DFT results

crystal & symmetry & system & theory & remark & cell volume per atom [Å^3/atom] & measured \\
\hline
CsCl-type LiAu & Pm-3m & - & DFT-r2SCAN & - & 15.0 & - \\
IrPd2NiGe2 & P-4m2 & +1.2% uniaxial strain along [100] & DFT-PBE & - & 15.1 & - \\
ZrMoS4 & P-6m2 & - & GFN1-xTB (tight binding) & doubtful: it relaxed to a cell whose proportions differ from the given one's by over 8% & 19.5 & - \\
NbW3S7Se & #8 & - & GFN1-xTB (tight binding) & - & 17.0 & - \\
ordered Hf0.5Zr0.5O2 & #7 & - & MACE-MPA-0 (machine-learned potential) & - & 11.5 & - \\
Ga5AlP6 & #6 & - & GFN1-xTB (tight binding) & - & 22.3 & - \\
SnSi4CGe4 & #160 & - & GFN1-xTB (tight binding) & - & 21.3 & - \\
Nb2Zr2CN & #99 & - & DFT-PBEsol & - & 14.8 & - \\
Pb2ZrSnO6 & #123 & 8 GPa & DFT-r2SCAN & - & 13.4 & - \\
CaMnN2 & #194 & ↑↓↑↓ spin stacking of (10-10) planes & DFT-PBE & - & 10.9 & - \\
RuNi3Si8 & #65 & (001) plane strained biaxially by +0.5% & DFT-PBEsol & - & 13.5 & - \\
PbGa2H2 & #164 & - & DFT-PBEsol & - & 15.0 & - \\
low quartz (SiO2) & - & - & Tersoff (force field) & - & 13.7 & volume 12.56 Å³/atom (diffraction) \\
ordered Sn0.5Ge0.5S0.25Te0.75 & #8 & - & PET-MAD-S 1.6 (machine-learned potential) & - & 28.6 & - \\
Ta2O5 & Pmmn & - & DFT-r2SCAN & - & 13.8 & Ta2O5 (Pmmm): volume 12.73 Å³/atom (diffraction) \\
Y2GaSn2As & #38 & - & PET-OMAD-S (machine-learned potential) & - & 23.0 & - \\
TiNb3Ru4 & Cmmm & - & SevenNet-l3i5 (machine-learned potential) & - & 15.7 & - \\
MgPdF4 & #65 & (010) plane strained biaxially by -1% & PET-MAD-S 1.6 (machine-learned potential) & - & 12.2 & - \\
CsRb2MnF6 & P-1 & - & PBE+U & - & 20.9 & - \\
Mo4Se3Te5 & Pm & - & r²SCAN+D3(BJ) & - & 23.8 & - \\
LiNbO3 & #12 & - & DFT-PBEsol & - & 11.9 & LiNbO3 (R3c): volume 10.62 Å³/atom (293 K, diffraction) \\
CsScNb2O7 & P4/mmm & - & DFT-PBEsol & - & 14.8 & - \\
ordered ZnS0.625Se0.375 & #156 & (0001) plane strained biaxially by +2% & DFT-r2SCAN & - & 21.3 & - \\
BaMg2P2 & #164 & - & MACE-MPA-0 (machine-learned potential) & - & 25.0 & - \\